DFT results

Compound	Space group	Theory	Remark	ΔHf [eV atom⁻¹]	observed
NaLi2P	R3m	r2SCAN	-	-0.65	-
pyrochlore La2Zr2O7	-	r2SCAN	-	-3.80	formation enthalpy = -4102 kJ/mol (powder, 298 K, high-temperature oxide melt drop solution calorimetry)
In2C	P63/mmc	r²SCAN+SOC	-	0.67	-
KAg3ZrSe4	P-43m	r²SCAN+D3(BJ)-ATM	-	-0.83	-
Nb2WAl3	R-3m	SevenNet-l3i5 (machine-learned potential)	-	-0.26	-
AuGeBi	P3m1	optB86b-vdW	-	0.04	-
W2GaC	R3m	OFR2	-	0.07	-
Co5IrNi3	P31m	AM05	-	0.02	-
LuMoN3	Ama2	rev-vdW-DF2	doubtful: it includes the strain energy of another functional's geometry	-1.06	-
L12 Ni3Sn	Pm-3m	LDA	-	-0.15	Ni3Sn (MgCd3 type, P63/mmc): formation enthalpy = -24.6 kcal/mol (298 K)
TaGe	Pnma	WC	doubtful: it includes the strain energy of another functional's geometry	-0.10	-
HfTa2V3C3	P3m1	r2SCAN	-	-0.59	-
ordered In1.5Al0.5Se3	Cm	r²SCAN+D4	-	-0.74	-
CrCo2	Fmmm	RPA@PBEsol	doubtful: it includes the strain energy of another functional's geometry	0.16	-
Mg3Cd2ZnTe6	P3m1	optB86b-vdW	doubtful: it includes the strain energy of another functional's geometry	-0.62	-
MgRh2	Fd-3m	LDA	-	-0.20	-
Cu2InFeSe4	I-42m	PBEsol	-	-0.25	-
Ir4Cu3	R3	HSE06	-	0.14	-
BaNbNO2	P4mm	SevenNet-0 (machine-learned potential)	-	-2.20	-
Li2ZrO3	Cmmm	RPA@r²SCAN	-	-2.96	Li2ZrO3 (C2/c): formation enthalpy = -1760.2 kJ/mol (298.15 K)
ScHf2Zr2	C2/m	PET-OMAD-S (machine-learned potential)	-	0.03	-
B2Ga2Al3P7	R3m	PET-OMat-S (machine-learned potential)	-	-0.29	-
cubic Na3SbS4	-	PET-MAD-S 1.6+D3(BJ) (machine-learned potential)	-	-1.03	-
Sr2RuZnO6	C2/m	MACE-MPA-0 (machine-learned potential)	-	-1.99	-